Computed values

fergusonite lanthanum niobate (C2/c, No. 15), hafnium-on-niobium substitution (Hf_Nb), substituted fraction x = 1/4 by CAM-B3LYP (remark: doubtful) => theoretical largest energy gap near the Fermi level 3.988 eV, theoretical gap between the highest occupied and lowest unoccupied levels 3.988 eV; vs experiment: undoped LaNbO4 (monoclinic fergusonite, C2/c): band gap = 4.35 eV (powder, UV-vis diffuse reflectance)
ferroelectric orthorhombic hafnium oxide, hydrogen-on-oxygen substitution (H_O) (4-fold site), H doping level: 12.5% by HSE06 => theoretical largest energy gap near the Fermi level 3.422 eV, theoretical gap between the highest occupied and lowest unoccupied levels 0.911 eV, net spin magnetic moment per cell 1 Bohr magnetons, maximum atom-resolved spin moment 0.088 Bohr magnetons; vs experiment: undoped HfO2 (phase not stated): band gap = 5.6 eV
KMnCl3 (potassium manganese chloride) (P-1, No. 2), chromium-on-manganese substitution (Cr_Mn), substituted fraction x = 1/6 by DD-RSH-CAM => theoretical largest energy gap near the Fermi level 7.972 eV, theoretical gap between the highest occupied and lowest unoccupied levels 7.972 eV, net spin magnetic moment per cell 1 Bohr magnetons, maximum atom-resolved spin moment 4.594 Bohr magnetons
Pb6SnS3Se4 (P1), neutral S-on-Se antisite (site 1 of 4), 28-atom cell by PBEsol0+SOC (remark: doubtful: the k-mesh, or the interpolation on it, may be too coarse) => theoretical largest energy gap near the Fermi level 0.399 eV, theoretical gap between the highest occupied and lowest unoccupied levels 0.399 eV
Pb3Cd4S5Se2 (P1, No. 1), tin-on-lead substitution (Sn_Pb) (site 3 of 3), substituted fraction x = 1/6 by r2SCAN0 => theoretical largest energy gap near the Fermi level 2.070 eV, theoretical gap between the highest occupied and lowest unoccupied levels 2.070 eV
MgPb5S2Se4 (P-1), Sn substituting for Pb (next to 6 Se), 1 in 20 by DD-r2SCANH => theoretical largest energy gap near the Fermi level 1.139 eV, theoretical gap between the highest occupied and lowest unoccupied levels 1.139 eV
Al6N2P3As (Cm, No. 8), lead-on-aluminum substitution (Pb_Al) (site 6 of 6), substituted fraction x = 1/18 by HSE06 => theoretical largest energy gap near the Fermi level 0.551 eV, theoretical gap between the highest occupied and lowest unoccupied levels 0.000 eV
InGaS3 (P61), Sn substituting for In, 1 in 6 by r²SCAN => theoretical largest energy gap near the Fermi level 1.356 eV, theoretical gap between the highest occupied and lowest unoccupied levels 0.238 eV; vs experiment: undoped InGaS3 (P61): band gap = 2.73 eV (imaging spectroscopic ellipsometry)
ScBiS3 (P21/m, No. 11), phosphorus-on-sulfur substitution (P_S) (next to 3 Bi), substituted fraction x = 1/24 by AM05 (remark: doubtful) => theoretical largest energy gap near the Fermi level 0.947 eV
Bi2Se3O10 (C2/c), Au substituting for Se (4-fold site), 1 in 6 by PBEsol => theoretical largest energy gap near the Fermi level 2.354 eV, theoretical gap between the highest occupied and lowest unoccupied levels 0.023 eV
YSeO3F (P21/m, No. 11), arsenic-on-oxygen substitution (As_O) (3-fold site), As doping level: 16.7% by LAK => theoretical largest energy gap near the Fermi level 2.083 eV, theoretical gap between the highest occupied and lowest unoccupied levels 0.000 eV
Cu2HgSiSe4 (Pmn21, No. 31), titanium-on-mercury substitution (Ti_Hg), substituted fraction x = 1/4 by HSE06 (remark: doubtful) => theoretical largest energy gap near the Fermi level 0.862 eV